Calculated properties

According to vdW-DF3-opt2, InSbSe [Pnma] has a volume of 30.0 Å³ per atom.
At the DFT (r2SCAN) level, NpRuGa₂ [P2₁/m, no. 11] shows a largest atomic moment of 3.27 μB, a magnetisation of 0.58 T, a size of the spin polarisation at Fermi level of 48 % and a lead of parallel spins over the best other order of 5 meV per magnetic atom.
At the DFT (r2SCAN) level, U2O5 [C2/c] shows a capacity on filling it with Li of 24 mAh/g.
At the DFT (r2SCAN) level, YV6Ge6 [P6/mmm] shows a shear modulus of 110 GPa and a Young's modulus of 268 GPa.
At the r2SCAN+rVV10 level, skippenite (Bi₂TeSe₂) [R3̄m, no. 166] shows an energy of formation of -0.35 eV per atom. In the lab, it shows a formation enthalpy of -128 kJ/mol.
At the DFT (r2SCAN) level, Mg₂V₂O₇ [C2/c, no. 15] shows an energy of formation of -2.77 eV per atom. In experiments on Mg2V2O7 (phase not stated), the formation enthalpy is -2836 kJ/mol (298 K).
At the G0W0 with spin-orbit coupling level, K₂Pb₂O₃ [I2₁3, no. 199] shows a calculated band gap of 2.31 eV.
According to r2SCAN+rVV10, ScVSi [Immm, no. 71] has a bulk modulus of 100 GPa.
At the r2SCAN+rVV10 level, Tl₂Hg₃Te₄ [C2/c, no. 15] (remark: no self-trapped carrier was found) shows a hole self-trapping energy of 0.00 eV.
At the DFT (r2SCAN) level, AuCu3-type ScGa₃ shows a volume of 16.9 Å³ per atom. Experimentally, it has a volume of 17.17 Å³/atom (diffraction).
According to r2SCAN, against HSE06's band edges, phosphorus-site titanium (Ti_P) in MgP₂ [Pna2₁, no. 33] has a defect's donor level, below the conduction-band bottom of 1.70 eV, a defect's acceptor level, above the valence-band top of 1.63 eV, a defect's deepest level, from the nearer band edge of 0.42 eV, a peak of the defect's emission of 1.50 eV and a defect's classical barrier to capture of 2.50 eV.
At the DFT (r2SCAN) level, spinel MgSc₂Se₄(310) shows a surface energy of 0.65 J/m².
At the DFT (PBEsol) level, CuGeSiP₃ [Cm, no. 8] shows a density of 3.89 g/cm³, an energy above competing phases of 7 meV/atom and a states at Fermi level of 0.08 per eV per atom.
At the DFT (PBEsol) level, Ru5Si3 [Pbam] shows a net moment of 0.00 μB per atom.
According to a hybrid's calculation of manganese's light (HSE06 ΔSCF on r2SCAN+U's structure, scaled to measurement), K₃Mg₂F₇ [I4/mmm, no. 139] has an energy of Mn²⁺'s emission of 2.076 eV.
At the r2SCAN+rVV10 level, RbZnBr₃ [C2/c, no. 15] shows a volume of 32.1 Å³ per atom.